Computed values

With DFT-r2SCAN, we obtain for the (101̄1) hexagonal Al₃Ca surface (P6₃/mmc, no. 194) a surface energy of 0.91 J/m².
Calculations on zircon-type NbBO₄ with r2SCAN+rVV10 yield a shear modulus of 160 GPa and a Young's modulus of 405 GPa.
With r2SCAN+rVV10, we obtain for fluorite-type HgF₂ a volume of 14.0 Å³ per atom. In experiments on it, the volume is 14.17 Å³/atom (diffraction).
Calculations on tetragonal Zr₂YN₅ (P4/mmm, no. 123) with DFT-r2SCAN yield a bulk modulus of 168 GPa.
With r2SCAN+rVV10, we obtain for Ti15S28 (P-1) a density of 3.32 g/cm³, an energy above competing phases of -1 meV/atom, a cohesive energy of 5.27 eV/atom and a states at Fermi level of 0.37 per eV per atom.
Calculations on trigonal Ti₅PtSr₆O₁₈ (P3̄, no. 147) with DFT-r2SCAN yield a formation energy of -3.17 eV per atom.
Calculations on trigonal Ti₅Cd₄N₄ (P3̄m1, no. 164) with DFT-r2SCAN yield a volume of 13.4 Å³ per atom.
Calculations on cubic Rh₂FeMn (Fm3̄m, no. 225) with DFT-r2SCAN yield a density of 9.55 g/cm³, a cohesive energy of 5.06 eV/atom and a states at Fermi level of 0.288 per eV per atom.
Calculations on triclinic Si₃S₅ (P1̄, no. 2) with DFT-HSE06 yield a theoretical band gap of 2.89 eV.
With r2SCANh, we obtain for monoclinic Zn₁₅CaS₁₆ (Pm, no. 6) a magnetic moment of 0.00 μB per atom.
With DFT-r2SCAN, we obtain for rhombohedral Sn₂NaAs₂ (R3̄m, no. 166) a magnetic moment of 0.00 μB per atom.
Calculations on tetragonal Zn₂Ba₈Li₆NF₂₃ (I4/mmm, no. 139) with DFT-r2SCAN yield a shear modulus of 44 GPa and a Young's modulus of 112 GPa.